{"formula": "S7 Se1 Sn3 Zr1", "sg": "Pm, no. 6", "case": "two-dimensional (2D) nanosheet, 2 layers thick", "xc": "HISS", "ionization potential [eV]": 7.2}
{"formula": "W (wolfram)", "sg": "Pm-3n, no. 223", "case": "Sn_W defect (14-fold site), 1 of 32 replaced", "xc": "optB86b-vdW", "DOS near E_F (about ±0.4 eV) [states/eV per atom]": 0.485}
{"formula": "Cu2 Ge1 Se2 Te2 Zn1", "sg": "Fmm2, no. 42", "xc": "PBEsol", "ΔH_f [eV atom⁻¹]": -0.2}
{"formula": "(11-20) S1 Se2 Te1 Zn4 surface", "sg": "R3m, no. 160", "case": "thickness t = 8.0 Å", "xc": "HSE06", "ionization potential [eV]": 6.1}
{"formula": "Ba2AgCu", "sg": "P21/m", "case": "(010) surface, 6.9 Å film", "xc": "PBEsol", "surface energy σ [J/m²]": 0.5}
{"formula": "CsAgCl2", "sg": "P4/nmm", "case": "neutral Ag vacancy, 32-atom cell", "xc": "r2SCAN", "mean radial displacement of the defect's first coordination shell (positive outward) [Å]": 0.097, "maximum atomic displacement in the host lattice [Å]": 0.156}
{"formula": "Al4 Ca3 O10 Sr1", "sg": "P1, no. 1", "xc": "PBEsol", "remark": "doubtful", "harmonic mean of the directional hole effective masses [m0]": 1.311}
{"formula": "(110) Co3 In2 O8 surface", "sg": "C2/m, no. 12", "case": "thickness t = 4.9 Å", "xc": "HISS", "remark": "doubtful: this k-mesh is coarse for a metal", "electron affinity [eV]": 6.0}
{"formula": "(11-20) Ge4 Se2 Sn1 Te3 surface", "sg": "R3m, no. 160", "case": "thickness t = 4.1 Å", "xc": "MS-PBEl", "remark": "doubtful: it includes the strain energy of another functional's geometry", "surface energy σ [J/m²]": 0.1}
{"formula": "(100) Br5 Sb1 Sr4 surface", "sg": "C2/m, no. 12", "case": "thickness t = 9.2 Å", "xc": "HSE06", "average nearest-neighbour interatomic distance [Å]": 3.129, "film thickness measured between the outermost atomic centers [Å]": 6.440, "shortest interatomic distance [Å]": 3.078}
{"formula": "Mo1 Te8 Ti1 W2", "sg": "P1, no. 1", "case": "neutral V_W defect, relative to the pure elements, supercell of 24 atoms", "xc": "SOGGA", "remark": "doubtful: it includes the strain energy of another functional's geometry", "formation enthalpy [eV]": 2.6}
{"formula": "BaCu2Al", "sg": "Pmmn", "case": "(010) surface, 6.9 Å film", "xc": "TM", "remark": "doubtful: it includes the strain energy of another functional's geometry", "surface energy σ [J/m²]": 1.1}
{"formula": "Al1 In1 Se2", "sg": "I4/mcm, no. 140", "case": "P_Se defect, 1 of 16 replaced", "xc": "r2SCAN", "DOS near E_F (about ±0.4 eV) [states/eV per atom]": 0.201}
{"formula": "Au3Sb2", "sg": "Ibam", "case": "(010) surface, 5.7 Å film", "xc": "PBEsol", "WF [eV]": 4.6}
{"formula": "Ca2Ni4PAs3", "sg": "C222", "xc": "PBEsol", "DOS near E_F (about ±0.4 eV) [states/eV per atom]": 0.572}
{"formula": "beta-indium(II) selenide", "xc": "DD-PBE0", "theoretical largest E_g near the Fermi energy [eV]": 1.261, "theoretical occupied-unoccupied gap [eV]": 1.261, "observed": "band gap = 1.34 eV (single crystal, 17 K, optical absorption edge)"}
{"formula": "(100) Sb1 Se4 Sn2 surface", "sg": "Fdd2, no. 43", "case": "thickness t = 6.9 Å", "xc": "r2SCAN", "DOS near E_F (about ±0.2 eV) [states/eV per atom]": 0.372}
{"formula": "Ca3 Pt1 Zn8", "sg": "R-3m, no. 166", "case": "In_Zn defect (6-fold site), 1 of 32 replaced", "xc": "HSE06", "DOS near E_F (about ±0.4 eV) [states/eV per atom]": 0.356}
{"formula": "H6 Li4 Ru1", "sg": "R-3c, no. 167", "xc": "HSE06", "theoretical largest E_g near the Fermi energy [eV]": 3.864, "theoretical occupied-unoccupied gap [eV]": 3.864}
{"formula": "Bi1 S3 Sb1", "sg": "C2/m, no. 12", "case": "two-dimensional (2D) nanosheet, 2 layers thick", "xc": "rev-vdW-DF2", "electron affinity [eV]": 5.2}
{"formula": "Au3 Cu1 Hf2", "sg": "P4mm, no. 99", "xc": "r²SCAN+rVV10", "ΔH_f [eV atom⁻¹]": -0.5}
{"formula": "F2 O4 S1 Se1 Tl2", "sg": "Pm, no. 6", "xc": "PBEsol", "remark": "doubtful", "average electron effective mass [m0]": 0.99}
{"formula": "(010) Cu7 Ni3 surface", "sg": "C2/m, no. 12", "case": "thickness t = 7.1 Å", "xc": "MS-PBEl", "WF [eV]": 4.6}
{"formula": "Cd3 Hg1 Se1 Te3", "sg": "Cm, no. 8", "xc": "PBEsol", "modulus of rigidity (Hill average) [GPa]": 13.91, "aggregate Young's modulus Y (VRH) [GPa]": 37.70, "Poisson's ratio (Voigt–Reuss–Hill average)": 0.355, "longitudinal sound speed in the polycrystalline material [km/s]": 3.122, "aggregate shear-wave velocity V_S [km/s]": 1.481, "θ_D from the mean sound velocity [K]": 155.1}